Computed values

Within PBEsol, BiCoS3 in P4mm (+2% uniaxial strain along [001], other dimensions held) is found to have a mean density of states in a window of roughly ±0.2 eV centred on EF of 0.773 states/eV per atom, a total energy per atom referenced to zero strain of 1.842 meV/atom and a σ_uniaxial (tensile > 0) of 1.687 GPa. Within PBE, cubic NiNbSi in F-43m, #216 is found to have a mean density of states in a window of roughly ±0.2 eV centred on EF of 0.959 states/eV per atom and a ⟨vF⟩ of 3.074 10⁵ m/s. Within PBEsol, rhombohedral VTiCN in R3m, #160 is found to have a mean density of states in a window of roughly ±0.2 eV centred on EF of 0.411 states/eV per atom, a ⟨vF⟩ of 4.368 10⁵ m/s, a free-carrier plasma energy averaged over all directions of 5.058 eV, a Drude plasma frequency for light polarized in the basal plane of 5.453 eV, an intraband plasma energy for polarisation parallel to the c axis of 4.157 eV and a product of resistivity and electron mean free path, averaged over directions of 9.398 10⁻¹⁶ Ω m². monoclinic ZrCu in Cm, #8 was studied in PBEsol, where its mean density of states in a window of roughly ±0.2 eV centred on EF equals 0.997 states/eV per atom. Within PBEsol, orthorhombic NiCu4La in Cmmm, #65 ((001) in-plane biaxial strain of -1%) is found to have a mean density of states in a window of roughly ±0.2 eV centred on EF of 0.538 states/eV per atom, a total energy per atom referenced to zero strain of 1.996 meV/atom and a mean in-plane normal stress in the tension-positive convention of -2.068 GPa. Within PBEsol, monoclinic CdAuPdPt in P2/m, #10 ((001) in-plane biaxial strain of +1.5%) is found to have a mean density of states in a window of roughly ±0.2 eV centred on EF of 0.512 states/eV per atom, a ⟨vF⟩ of 5.702 10⁵ m/s, a total energy per atom referenced to zero strain of 6.008 meV/atom and a mean in-plane normal stress in the tension-positive convention of 3.933 GPa. Within PW91, hexagonal PbCuZr in P63/mmc, #194 ((0001) in-plane biaxial strain of +2.4%) is found to have a mean density of states in a window of roughly ±0.2 eV centred on EF of 0.447 states/eV per atom, a total energy per atom referenced to zero strain of 12.33 meV/atom and a mean in-plane normal stress in the tension-positive convention of 3.605 GPa. Within PBEsol, monoclinic Pt3IrGe4 in Pm, #6 (in the IrPt3Si4 lattice) is found to have a mean density of states in a window of roughly ±0.2 eV centred on EF of 0.241 states/eV per atom. orthorhombic Ni6PtFe in Pmm2, #25 ((001) in-plane biaxial strain of +1.5%) was studied in PBEsol, where its mean density of states in a window of roughly ±0.2 eV centred on EF equals 1.294 states/eV per atom, its spin polarization near the Fermi level equals -69.65 %, its maximum spin magnetic moment on a single atom equals 2.877 Bohr magnetons, its total energy per atom referenced to zero strain equals 5.532 meV/atom and its mean in-plane normal stress in the tension-positive convention equals 5.166 GPa. Within WC, tetragonal WSe3 in P4/nmm, #129 (remark: doubtful) is found to have a mean density of states in a window of roughly ±0.2 eV centred on EF of 0.301 states/eV per atom. Within SCAN, SrRuO3 in I4/mcm (+2.4% uniaxial strain along [100]) is found to have a mean density of states in a window of roughly ±0.2 eV centred on EF of 0.623 states/eV per atom, a spin polarization near the Fermi level of 23.13 % and a maximum spin magnetic moment on a single atom of 0.140 Bohr magnetons. In experiments on unstrained SrRuO3 (Pnma), the ordered moment is 1.4 μB (for Ru, neutron powder diffraction). rhombohedral Ge2C3 in R3m, #160 was studied in LDA, where its mean density of states in a window of roughly ±0.2 eV centred on EF equals 0.153 states/eV per atom. B1 GeC was studied in LDA, where its mean density of states in a window of roughly ±0.2 eV centred on EF equals 0.431 states/eV per atom and its ⟨vF⟩ equals 6.992 10⁵ m/s. rhombohedral Cu3InO2 in R-3m, #166 (pressure: 7.5 GPa) was studied in PBE, where its mean density of states in a window of roughly ±0.2 eV centred on EF equals 0.109 states/eV per atom. tetragonal Al2Ni3 in P4/mmm, #123 ((001) in-plane biaxial strain of +0.75%) was studied in PBEsol, where its mean density of states in a window of roughly ±0.2 eV centred on EF equals 0.682 states/eV per atom, its spin polarization near the Fermi level equals -9.11 %, its total energy per atom referenced to zero strain equals 0.805 meV/atom and its mean in-plane normal stress in the tension-positive convention equals 1.406 GPa. Within PBEsol, monoclinic PdCo3GeSi3 in Pm, #6 is found to have a mean density of states in a window of roughly ±0.2 eV centred on EF of 0.356 states/eV per atom. Within PBE, monoclinic W6Nb in C2/m, #12 ((001) in-plane biaxial strain of +3%) is found to have a mean density of states in a window of roughly ±0.2 eV centred on EF of 0.384 states/eV per atom, a total energy per atom referenced to zero strain of 41.55 meV/atom and a mean in-plane normal stress in the tension-positive convention of 13.32 GPa. trigonal TiMnP2 in P-3m1, #164 was studied in r²SCAN, where its mean density of states in a window of roughly ±0.2 eV centred on EF equals 0.519 states/eV per atom, its ⟨vF⟩ equals 4.206 10⁵ m/s, its spin polarization near the Fermi level equals -6.71 % and its maximum spin magnetic moment on a single atom equals 3.102 Bohr magnetons. Within SCAN, hexagonal PdNi3 in P-6m2, #187 is found to have a mean density of states in a window of roughly ±0.2 eV centred on EF of 1.488 states/eV per atom, a ⟨vF⟩ of 2.412 10⁵ m/s, a spin polarization near the Fermi level of -78.66 % and a maximum spin magnetic moment on a single atom of 0.873 Bohr magnetons. Within LDA, trigonal B2NP in P-3m1, #164 is found to have a mean density of states in a window of roughly ±0.2 eV centred on EF of 0.097 states/eV per atom. Within LDA, hexagonal Sb2TlP3 in P-6m2, #187 is found to have a mean density of states in a window of roughly ±0.2 eV centred on EF of 0.569 states/eV per atom. tetragonal In2Mn6CN in P4/mmm, #123 was studied in LDA, where its mean density of states in a window of roughly ±0.2 eV centred on EF equals 0.869 states/eV per atom, its spin polarization near the Fermi level equals -30.25 % and its maximum spin magnetic moment on a single atom equals 1.260 Bohr magnetons. AuZn2 in I4/mmm (+1.5% uniaxial strain along [110]) was studied in PBE, where its mean density of states in a window of roughly ±0.2 eV centred on EF equals 0.264 states/eV per atom and its ⟨vF⟩ equals 11.97 10⁵ m/s. orthorhombic Fe3Mn in Pmm2, #25 ((010) in-plane biaxial strain of +1.6%) was studied in PBE, where its mean density of states in a window of roughly ±0.2 eV centred on EF equals 1.196 states/eV per atom, its ⟨vF⟩ equals 2.840 10⁵ m/s, its total energy per atom referenced to zero strain equals 9.892 meV/atom and its mean in-plane normal stress in the tension-positive convention equals 9.274 GPa.